## monoclinic Ag$_{2}$SiS$_{3}$ (P2$_{1}$/c), +2% biaxial strain in the (001) plane
r2SCAN results
largest S–ligand distance in the first coordination shell: 2.181 Å
out-of-plane strain normal to (001): -2.379 %

## BaPtSi (P213)
r2SCAN results
ρ: 8.045 g/cm³
average nearest-neighbour interatomic distance: 2.633 Å
lattice parameter a: 6.677 Å
average nearest-neighbor distance at the 3-coordinate Si site: 2.393 Å
measured: a = 6.639 Å (powder X-ray diffraction)

## cubic HfMnCoRh (F-43m)
WC results
net magnetic moment μ: 1.2 Bohr magnetons per atom

## In2AlBSb4 (Amm2)
PBEsol+D3(BJ) results
remark: doubtful: it includes the strain energy of another functional's geometry
formation energy from the elements: 0.2 eV per atom

## monoclinic NiPt (P2/m)
HSE06 results
DOS within ~0.4 eV of E$_{F}$: 0.337 states/eV per atom
spin polarization near the Fermi level: -19.71 %
maximum atom-resolved spin moment: 1.281 μB
measured: Ni0.5Pt0.5 (alloy, Fm-3m): ordered moment 0.28 μB (for Ni, magnetic diffuse neutron scattering)

## orthorhombic Sc$_{6}$Ru$_{3}$Ir$_{2}$ (Immm)
PBEsol results
compression modulus: 138 GPa

## rhombohedral Zr$_{2}$WNb$_{2}$C$_{5}$ (R-3m)
r2SCAN results
ρ: 8.696 g/cm³
average nearest-neighbour interatomic distance: 2.248 Å
lattice parameter a: 3.211 Å
c-axis length: 78.56 Å
average nearest-neighbor distance at the 6-coordinate Nb site: 2.255 Å

## orthorhombic Mn$_{2}$IrCo$_{2}$PtAl$_{2}$ (Imma)
r2SCAN results
DOS within ~0.4 eV of E$_{F}$: 0.396 states/eV per atom
spin polarization near the Fermi level: 32.91 %
maximum atom-resolved spin moment: 3.481 μB

## tetragonal WO$_{2}$ (I4$_{1}$/a)
r²SCAN+D3(BJ) results
DOS within ~0.4 eV of E$_{F}$: 0.199 states/eV per atom

## C40 TiSi2 (P6222), -2% biaxial strain in the (10-10) plane
HSE06 results
calculated electronic band gap: 0.0 eV
measured: unstrained TiSi2 (Fddd): band gap 0 eV (a metal, no gap)

## rhombohedral NaBrF$_{2}$ (R-3m), -3.6% biaxial strain in the (0001) plane, other dimensions held
r2SCAN results
onset of the high-absorption region (α ≥ 10/μm): 5.432 eV
reflectivity at 589 nm: 6.863 %
n(589 nm): 1.710
k (589 nm): 0.001
n(193 nm): 2.763
k (193 nm): 1.179

## rhombohedral AlGaPbBr$_{6}$ (R3), +0.5% uniaxial strain along [11-20]
HSE06+D3(BJ) results
calculated electronic band gap: 3.6 eV

## cubic BaSrScRuO$_{6}$ (F-43m)
PBEsol results
remark: not the ground state
net magnetic moment μ: 0.3 Bohr magnetons per atom

## cubic TiBi (P2$_{1}$3), on the lattice of ZrBi
HSE06 results
calculated electronic band gap: 0.0 eV

## Ba4Ta2O9 (P63/m), +2.4% uniaxial strain along [1-100], other dimensions held
PBEsol results
calculated electronic band gap: 4.1 eV

## rhombohedral Ti$_{2}$GaN (R-3m)
MACE-MPA-0 (machine-learned potential) results
lowest zone-center optical phonon frequency (negative if imaginary): 118.2 cm⁻¹

## trigonal ordered Cd$_{2}$SnSe$_{0.5}$Te$_{2.5}$ (P3m1), on the lattice of Pb4Sn2SeTe5
PBEsol results
DOS within ~0.4 eV of E$_{F}$: 0.179 states/eV per atom

## Nb3Co3Ge2Si (P-62m)
PET-OMat-S (machine-learned potential) results
VRH shear modulus G: 86.21 GPa
isotropic Young's modulus in the Voigt–Reuss–Hill (VRH) scheme: 224.4 GPa
isotropic Poisson ratio (VRH): 0.301
speed of sound (longitudinal, polycrystalline): 6.071 km/s
aggregate shear-wave velocity V$_{S}$: 3.237 km/s
Debye temperature from elastic constants: 445.6 K

## monoclinic Sc$_{3}$GaSb$_{4}$Se$_{4}$Te$_{8}$ (Pm)
vdW-DF2 results
formation energy from the elements: -0.6 eV per atom

## trigonal Nb$_{3}$Si$_{5}$C$_{8}$ (P3m1), at 2 GPa
r2SCAN results
V/N: 12 Å3/atom

## orthorhombic Ba$_{3}$ZnO$_{4}$ (Amm2)
PBEsol results
electron band mass: 0.43 m_e

## NaLi2AcP2 (P-3m1)
r2SCAN results
reciprocal of the direction-averaged inverse hole effective mass: 0.456 m_e
median optical transition energy: 4.348 eV

## delafossite PtCoO$_{2}$, +1.12% shear strain between [1-100] and [0001]
HSE06 results
calculated electronic band gap: 0.0 eV
measured: unstrained PtCoO2 (delafossite 3R, R-3m): band gap 0 eV (metallic, no gap)

## monoclinic Lu$_{2}$C$_{3}$N$_{6}$ (C2/m)
HSE06 results
ρ: 5.801 g/cm³
average nearest-neighbour interatomic distance: 1.414 Å
lattice parameter a: 14.11 Å
lattice parameter b: 3.710 Å
c-axis length: 5.168 Å
angle between the a and c axes of the conventional cell: 95.85 °

## In2Al2Ga2Te5Se (Cm), +1.5% uniaxial strain along [010]
r²SCAN+D3(BJ) results
strain energy: 1.308 meV atom⁻¹
applied uniaxial stress (σ > 0 for tension): 0.892 GPa

## orthorhombic NiVO$_{4}$ (Imma), +2.4% biaxial strain in the (001) plane, other dimensions held
PBEsol+DMFT results
maximum PM-phase persistent d-shell moment: 0.946 μB
largest instantaneous d-shell magnetic moment: 1.428 μB
quasiparticle mass renormalization: 3.990

## tetragonal La$_{2}$GaTe (P4/mmm)
PBEsol results
DOS within ~0.2 eV of E$_{F}$: 0.762 states/eV per atom
mean Fermi speed: 3.526 10⁵ m/s
VRH shear modulus G: 18.16 GPa
isotropic Young's modulus in the Voigt–Reuss–Hill (VRH) scheme: 49.23 GPa
relative total energy (Cmcm phase taken as zero): 75.53 meV atom⁻¹
isotropic Poisson ratio (VRH): 0.356

## trigonal NiCu$_{10}$Al$_{3}$ (P3m1), at 8 GPa
r2SCAN results
remark: doubtful
DOS within ~0.4 eV of E$_{F}$: 0.368 states/eV per atom

## monoclinic C (C2/m), -0.5% uniaxial strain along [100]
PBEsol results
reciprocal of the direction-averaged inverse hole effective mass: 0.524 m_e
strain energy: 0.580 meV atom⁻¹
applied uniaxial stress (σ > 0 for tension): -5.806 GPa
measured: C (diamond, Fd-3m): hole mass 1.1 m_e (single crystal, effective mass from Hall data, natural p-type, Hall measurements)

## rhombohedral Au$_{3}$TeO$_{3}$F$_{3}$ (R3)
PBEsol results
V/N: 17 Å3/atom

## monoclinic Cu$_{2}$GeSe$_{3}$ (Cm)
PBEsol results
lattice parameter a: 6.850 Å
lattice parameter b: 11.78 Å
c-axis length: 6.744 Å
ρ: 5.658 g/cm³
average nearest-neighbour interatomic distance: 2.366 Å
angle between the a and c axes of the conventional cell: 109.7 °
measured: Cu2GeSe3 (Imm2): density 5.57 g/cm³

## monoclinic Sn$_{4}$Se$_{3}$SC$_{4}$N$_{4}$F$_{4}$ (Pm), +1.5% biaxial strain in the (001) plane, other dimensions held
r²SCAN+rVV10 results
strain energy: 0.898 meV atom⁻¹
average in-plane stress (σ$_{xx}$ + σ$_{yy}$)/2 (tensile > 0): 0.757 GPa